DFT results

## KCrTe2 [R-3m, no. 166]
r2SCAN+rVV10 results
magnetization M: 0.8 Bohr magnetons per atom

## BaBiAs2 [C2/m, no. 12]
r²SCAN results
formation energy per atom: -0.7 eV per atom

## Li2Ca3 [R-3m, no. 166]
PBE+D3 results
formation energy per atom: 0.0 eV per atom

## tetragonal Na3SbS4 [P-421c, no. 114]
PBE results
calculated minimum direct energy gap: 1.90 eV

## CsO2 [Immm]
r2SCAN+U results
atomic volume: 23 Å3/atom
experiment: CsO2 (I4/mmm): volume = 24.55 Å³/atom (diffraction)

## Nb2RuP3 [R32, no. 155]
r²SCAN results
formation energy per atom: -0.8 eV per atom

## K3Fe4Ni2As6 [C2/m, no. 12]
r²SCAN results
magnetization M: 0.0 Bohr magnetons per atom

## K2Cu3P2 [R-3m, no. 166]
r²SCAN results
magnetization M: 0.0 Bohr magnetons per atom